First-principles data

Calculations on PbSnH$_4$ in P4/nmm, no. 129 with rVV10 yield a formation energy of 0.38 eV/atom.
Calculations on MgSnZn2O4 in Pm with PBEsol yield a formation energy of -1.65 eV/atom.
With PBE, we obtain for ordered Sc$_{0.5}$In$_{0.5}$N in Pmmn, no. 59 a formation energy of -0.77 eV/atom.
With PBE, we obtain for YAlSe3 in R-3c a formation energy of -1.17 eV/atom.
Calculations on CaSi in P6$_3$/mmc, no. 194 with PBE yield a formation energy of -0.05 eV/atom. In experiments on CaSi (Cmcm), the formation enthalpy is -99.2 kJ/mol, or -0.514 eV per atom (give or take 0.023, at 298 K, from vapour pressures by Knudsen effusion).
Calculations on MnCo$_4$Ni$_3$ in P$\bar{4}$m2, no. 115 with RPBE (remark: doubtful: it includes the strain energy of another functional's geometry) yield a formation energy of 0.04 eV/atom.
With RPBE, we obtain for Nb3Mo2N5 in C2/m (remark: doubtful: it includes the strain energy of another functional's geometry) a formation energy of -0.67 eV/atom.
Calculations on CrAl2B2 in Imm2 with PBEsol yield a formation energy of 0.09 eV/atom.